KC (I41/acd), P_C defect, 1 in 16
functional: DFT-HSE06
calculated largest energy gap near the Fermi level: 2.494 eV
calculated HOMO-LUMO energy gap ΔEHL: 1.342 eV
total magnetic moment per cell: 1 μ_B
maximum local spin moment: 0.247 μ_B

HgZn4SeTe4 (Cm)
functional: DFT-PBEsol
B0: 50 GPa

ScHfGa6 (P4/mmm), neutral V_Ga defect (next to 8 Ga and 4 Hf), 32-atom cell, from the pure elements
functional: DFT-r2SCAN
remark: doubtful
energy of formation: 0.4 eV

LaPd2GeSb (P4/nmm), (110) surface, 8.9 Å film
functional: DFT-PBEsol
surface energy σ: 1.2 J/m^2

RbCaVCl6 (P312)
functional: DFT-r2SCAN
total magnetic moment per atom: 0.2 Bohr magnetons per atom

LuLi4Ag (P6/mmm)
functional: PET-OMAD-S (machine-learned potential)
cell volume per atom: 19 Å³/atom

BiAsSe (Pnma)
functional: DFT-r2SCAN
near-Fermi-level density of states (DOS, window half-width ≈ 0.4 eV): 0.065 states/eV per atom

cubic perovskite rubidium calcium hydride
functional: DFT-PBEsol
calculated largest energy gap near the Fermi level: 3.046 eV
calculated HOMO-LUMO energy gap ΔEHL: 3.046 eV

MgScRhPt (F-43m)
functional: DFT-HSE06
near-Fermi-level density of states (DOS, window half-width ≈ 0.2 eV): 0.376 states/eV per atom
avg. Fermi velocity vF: 4.495 10⁵ m/s

chalcopyrite CuGaS2 (I-42d)
functional: MACE-MPA-0+D3(BJ) (machine-learned potential)
cell volume per atom: 18 Å³/atom
lab value: volume 18.72 Å³/atom (diffraction)

In4GaP4Sb (Imm2)
functional: HISS+SOC
calculated direct band gap: 1.005 eV
reciprocal of the direction-averaged inverse hole effective mass: 0.185 m_e

Ba3ZnN2O (P4/mmm), (110) surface, 14.4 Å film
functional: DFT (LDA)
EA: 2.5 eV

MgY2Sc (P4mm), neutral Mg_Sc defect, 32-atom cell
functional: DFT-HSE06
near-Fermi-level density of states (DOS, window half-width ≈ 0.4 eV): 1.033 states/eV per atom

TaNb2Mo3 (P4/mmm), (101) surface, 12.1 Å film
functional: SevenNet-0 (machine-learned potential)
surface energy σ: 2.9 J/m^2

orthorhombic dicobalt silicide, Ru_Co defect (site 2 of 2), 1 in 16
functional: v2-sregTM
near-Fermi-level density of states (DOS, window half-width ≈ 0.4 eV): 0.773 states/eV per atom
spin polarization near EF: -7.31 %
total magnetic moment per cell: 7.733 μ_B
maximum local spin moment: 0.751 μ_B

Sr2Ga2Al (C2/m), (010) face, 6.9 Å film
functional: DFT-r2SCAN
work function Φ: 3.0 eV